Simulation summary

| formula | space group | theory | remark | result | observed |
|---|---|---|---|---|---|
| Ti2VMoN2 | Imm2, orthorhombic | r²SCAN | - | average DOS within approximately ±0.2 eV of the Fermi level 0.655 states/eV per atom; directionally averaged bare plasma frequency 2.968 eV; (ρλ)_avg over directions 15.27 10⁻¹⁶ Ω m² | - |
| Ti3Cu | Fm-3m, cubic | r²SCAN-L | doubtful: the cells may be in different spin or electronic states, so their differences needn't come from the stated change | mean atomic volume 16.0 Å3/atom | Ti3Cu (P4/mmm): volume = 15.53 Å³/atom (diffraction) |